First-principles data

2H-aluminum monophosphide, (11-20) face, 11.6 Å slab / PBEsol / valence band maximum below the vacuum level 5.8 eV
CdHfCl₆ [R3, #146], 2D sheet, 3-layer slab / HSE06 (remark: doubtful: the reference from which the result counts may be unsound) / valence band maximum below the vacuum level 8.9 eV
ordered Sn₀.₅Si₀.₅O₂ [Pmn2₁, #31], (1 0 0) face, 5.9 Å slab / HSE06@PBE / valence band maximum below the vacuum level 8.9 eV
ε-gallium monoselenide, 2D sheet, 4-layer slab / LDA / valence band maximum below the vacuum level 5.4 eV [experimental value: GaSe (P-6m2): ionisation energy 5.4 eV (ultraviolet photoemission in ultrahigh vacuum)]
strontium monosulfide, thin film exposing the (001) face, ≈12 Å thick, Sr → Mg substitution at the outermost Sr sites / PBE / valence band maximum below the vacuum level 6.0 eV
ordered Hf₀.₅Ti₀.₅O₂ [I-4m2, #119], (1 0 0) face, 3.9 Å slab / PBE / valence band maximum below the vacuum level 7.2 eV
HfNF [F-43m, #216], (1 1 0) face, 16.3 Å slab / PW91 / valence band maximum below the vacuum level 5.0 eV
HfSiC₂ [R3m, #160], (11-20) face, 9.8 Å slab / r2SCAN / valence band maximum below the vacuum level 3.8 eV
ordered InTe₀.₅Se₀.₅ [R3m, #160], 2D sheet, 2-layer slab / r2SCAN+D3(BJ) (remark: doubtful) / valence band maximum below the vacuum level 5.3 eV
Bi2OS2 [P4/nmm], sheet, 1 layer / r2SCAN+D3(BJ) / valence band maximum below the vacuum level 5.1 eV
B1 yttrium(III) nitride, (0 0 1) face, 12.3 Å slab / HSE06@PBE / valence band maximum below the vacuum level 3.9 eV
AuScSSe [P3m1, #156], 2D sheet, 1L nanosheet / rSCAN (remark: doubtful) / valence band maximum below the vacuum level 5.3 eV
copper indium oxide [R3m, #160], (11-20) face, 3.4 Å slab / r2SCAN / valence band maximum below the vacuum level 5.1 eV
wakefieldite (yttrium vanadate), (1 1 0) face, 10.0 Å slab / PBEsol / valence band maximum below the vacuum level 7.6 eV
antifluorite Mg2Ge [Fm-3m], (111) surface, 14.7 Å film / PW91 / valence band maximum below the vacuum level 3.3 eV
aluminum orthotantalate [C2/m, #12], (0 0 1) face, 6.2 Å slab / PBE / valence band maximum below the vacuum level 6.8 eV